Calculated properties

With r2SCAN+U, we obtain for monoclinic Cl$_7$Fe$_2$Fr [C2/m] a mean atomic volume of 27.8 Å³/atom.
With PBE0, we obtain for V2O(PO4) [C2/c] a mean atomic volume of 11.1 Å³/atom.
With r2SCAN+rVV10, we obtain for trigonal AlSb$_3$Zn$_3$ [P3] a mean atomic volume of 23.6 Å³/atom.
With DFT-r2SCAN, we obtain for WRuIr2Pt [C2/m] a mean atomic volume of 14.5 Å³/atom.
With r2SCAN+rVV10, we obtain for ZrVTe4 [Pnma] a mean atomic volume of 28.1 Å³/atom.
Calculations on Cu3Al2CrO6 [C2/m] with r2SCAN+U yield a mean atomic volume of 10.3 Å³/atom.
With DFT-PBEsol, we obtain for hexagonal Co$_3$Rh$_5$ [P6$_3$/mmc] a mean atomic volume of 12.6 Å³/atom.
Calculations on orthorhombic C$_2$N$_2$OSi$_4$ [Pnma] with DFT-r2SCAN yield a mean atomic volume of 11.2 Å³/atom.
With DFT-PBEsol, we obtain for hexagonal NiPd$_3$ [P6$_3$/mmc] a mean atomic volume of 13.7 Å³/atom.
As measured, FeVO4 (Cmcm) has a volume of 11.86 Å³/atom (diffraction). Calculations on FeVO4 [Cmcm] with r2SCAN+U yield a mean atomic volume of 11.9 Å³/atom.
Calculations on tetragonal Al$_2$MnPt [P4/mmm] with DFT-r2SCAN yield a mean atomic volume of 14.0 Å³/atom.
Calculations on BaVO3 [P63/mmc] with DFT-r2SCAN yield a mean atomic volume of 13.0 Å³/atom.
With DFT-r2SCAN, we obtain for RaSiF6 [F-43m] a mean atomic volume of 17.1 Å³/atom.
With r2SCAN+U, we obtain for NiZrF6 [R-3] a mean atomic volume of 14.3 Å³/atom.
With DFT-PBEsol, we obtain for hexagonal Al$_2$C$_2$Mn$_3$V [P6$_3$/mmc] a mean atomic volume of 10.7 Å³/atom.
Calculations on rhombohedral F$_6$SrTi [R$\bar{3}$] with DFT-r2SCAN yield a mean atomic volume of 17.0 Å³/atom.
With vdW-DF-cx, we obtain for orthorhombic INZn$_2$ [Pnma] a mean atomic volume of 19.5 Å³/atom.
With DFT-r2SCAN, we obtain for hexagonal C$_5$W$_6$ [P6$_3$/mcm] a mean atomic volume of 11.0 Å³/atom.
With r2SCAN+rVV10, we obtain for monoclinic LaOPPt [C2/c] a mean atomic volume of 17.4 Å³/atom.
With DFT-HSE06, we obtain for Lu2AlCr6N9 [R-3] a mean atomic volume of 9.8 Å³/atom.
With DFT-r2SCAN, we obtain for monoclinic AuGeN [P2$_1$/m] a mean atomic volume of 15.1 Å³/atom.
As measured, InSb (F-43m) has a volume of 33.98 Å³/atom (diffraction). With r2SCAN+rVV10, we obtain for InSb-IV [Cmcm] a mean atomic volume of 27.9 Å³/atom.
Calculations on cubic AlSc$_2$Ti [Fm$\bar{3}$m] with DFT-r2SCAN yield a mean atomic volume of 20.5 Å³/atom.
Calculations on hexagonal CdIK$_5$P$_2$ [P6$_3$/mmc] with DFT-r2SCAN yield a mean atomic volume of 36.3 Å³/atom.
Calculations on monoclinic Nb$_2$O$_7$Sn [Cm] with r2SCAN+rVV10 yield a mean atomic volume of 13.9 Å³/atom.
Calculations on PdIn2SiSe6 [P-1] with r2SCAN+rVV10 yield a mean atomic volume of 25.5 Å³/atom.
Calculations on monoclinic GaInNi$_2$O$_5$ [P2$_1$/m] with r2SCAN+U yield a mean atomic volume of 11.0 Å³/atom.
Calculations on orthorhombic As$_3$ScW [Pnma] with r2SCAN+rVV10 yield a mean atomic volume of 18.2 Å³/atom.
Calculations on monoclinic Ga$_3$O$_3$Sc [C2/m] with DFT-r2SCAN yield a mean atomic volume of 14.2 Å³/atom.
With SCAN, we obtain for monoclinic Au$_2$O$_6$SbTa [C2/m] a mean atomic volume of 14.7 Å³/atom.
With r2SCAN+rVV10, we obtain for triclinic Bi$_2$MoO$_5$ [P1] a mean atomic volume of 15.2 Å³/atom.
With optB86b-vdW, we obtain for rhombohedral Ba$_5$Sb$_2$Te$_4$ [R$\bar{3}$m] a mean atomic volume of 41.0 Å³/atom.